DFT results

GFN1-xTB (tight binding) predicts that CaCu2Cl4 in P-42m has a computed band gap of 2.63 eV.
optPBE-vdW predicts that Ga3AlAs2Sb2 in P3m1 (-1% biaxial strain in the (11-20) plane) has a lowest optical phonon at the zone centre (negative if imaginary) of 34.78 cm⁻¹.
PET-OMAD-S (machine-learned potential) gives CaTlInBr2Cl2 in Cm an energy of formation of -1.46 eV per atom.
PBEsol predicts that V2Hf2C3N in Pmmm has a bulk modulus of 268 GPa.
vdW-DF2 gives Al2In2NP3 in Amm2 (biaxially strained by -4.5% in the (001) plane) a lowest optical phonon at the zone centre (negative if imaginary) of 50.67 cm⁻¹.
HISS gives TiAl2 in P6222 a density of states within about 0.2 eV of the Fermi level of 0.569 states/eV per atom.
r2SCAN predicts that Pd2ZrO6 in P-31m (ε_[1-100] = -1%, uniaxial) has a lowest optical phonon at the zone centre (negative if imaginary) of 196.4 cm⁻¹, a mean electronic relative permittivity of 8.672 and a long-wavelength refractive index (mean over directions) of 2.945.
PET-MAD-S 1.6 (machine-learned potential) predicts that KClF2 in P63/mmc has a volume of 23.1 Å³ per atom.
r2SCAN predicts that YKTe2 in P-3m1 has a density of 4.399 g/cm³, a mean distance to the nearest neighbour of 3.222 Å, a lattice constant a of 4.463 Å, a lattice constant c of 8.388 Å and a mean distance from the K site to its 6 nearest neighbours of 3.556 Å.
EAM (force field) gives AgNiCo in I4mm a lowest optical phonon at the zone centre (negative if imaginary) of 116.6 cm⁻¹.
vdW-DF2 predicts that GaIn2P3 in P3m1 (biaxially strained by -1.5% in the (0001) plane) has an energy relative to the unstrained cell of 4.472 meV/atom and a mean in-plane stress, positive in tension of -1.818 GPa.
r2SCAN gives CrBaO3 in Pm-3m (in the BaMoO3 lattice) a lowest optical phonon at the zone centre (negative if imaginary) of -291.0 cm⁻¹.
r2SCAN predicts that TaLaCaSrO6 in Cm has a lowest optical phonon at the zone centre (negative if imaginary) of 13.84 cm⁻¹.
PBEsol gives InAu6 in P4/mmm (in the Au6Ag lattice) a resistivity at 300 K of 9.9 μΩ cm.
Measurements on YVO4 (I41/amd) find a volume of 13.28 Å³/atom (diffraction). r2SCAN gives scheelite-type YVO4 in I41/a a volume of 11.8 Å³ per atom.
PBEsol predicts that WMgS4 in P2/c (biaxially strained by -1.5% in the (100) plane) (remark: without LO-TO splitting) has a top optical phonon of 451 cm⁻¹.
evGW0@r2SCAN predicts that SnGaInCdAs4 in I-4 has a computed band gap of 0.49 eV.
mBEEF gives GeSi5C2 in Amm2 (on the lattice of SnSi5C2) a density of states within about 0.2 eV of the Fermi level of 0.185 states/eV per atom.
PET-OMat-S (machine-learned potential) gives FeCu4S4 in I-42m (at 3 GPa) a volume of 16.1 Å³ per atom.
r2SCAN+D3(BJ) predicts that AuAgCl4 in C2/c (biaxially strained by +2% in the (001) plane) (remark: without LO-TO splitting) has a top optical phonon of 347 cm⁻¹.
PBEsol predicts that ordered TaAs0.5P1.5 in P1 has a transverse speed of sound in a polycrystal of 3.559 km/s and an elastic Debye temperature of 464.0 K.
r2SCAN predicts that CoSrO6Cl in P312 has a volume of 11.6 Å³ per atom.
PET-MAD-S 1.6 (machine-learned potential) predicts that In2Al2PBi3 in P3m1 (remark: without LO-TO splitting) has a top optical phonon of 402 cm⁻¹.
HSE06 predicts that ordered Ga0.25Al0.75Sb in P3m1 has a computed band gap of 1.13 eV.
r2SCAN gives ordered Mg0.125Zn0.875S0.625Se0.375 in P3m1 (remark: without LO-TO splitting) a top optical phonon of 396 cm⁻¹.
Measurements on ZnSe (F-43m) at ambient pressure find a static permittivity of 8.8 (extrapolated to 0 K, capacitance). r2SCAN predicts that ZnSe (P = 1 GPa) has a static permittivity of 9.3.
r2SCAN-L gives RuSc2Mg3 in P4/mmm a density of states within about 0.2 eV of the Fermi level of 0.443 states/eV per atom.
r2SCAN predicts that Nb3TiS8 in R3m has a computed band gap of 0.00 eV.
r2SCAN gives HfTiMoPd in F-43m (on the lattice of HfTiMoCu) a mean distance to the nearest neighbour of 2.759 Å and a mean distance from the Pd site to its 8 nearest neighbours of 2.759 Å.
r2SCAN+rVV10 gives ordered ZnSn0.5Ge0.5O3 in R3 a volume of 10.5 Å³ per atom.
PET-OMAD-S (machine-learned potential) predicts that ordered InP0.4As0.4Sb0.2 in I-4m2 has a shear modulus (Hill average) of 24.69 GPa, a Young's modulus (Hill average) of 64.35 GPa, an elastic constant C11 of 92.28 GPa, an elastic constant C12 of 27.27 GPa, an elastic constant C13 of 44.28 GPa and an elastic constant C33 of 74.38 GPa.
GFN1-xTB (tight binding) gives SiC in P3m1 (-1.5% biaxial strain in the (11-20) plane) an energy relative to the unstrained cell of 7.419 meV/atom and a mean in-plane stress, positive in tension of -7.134 GPa.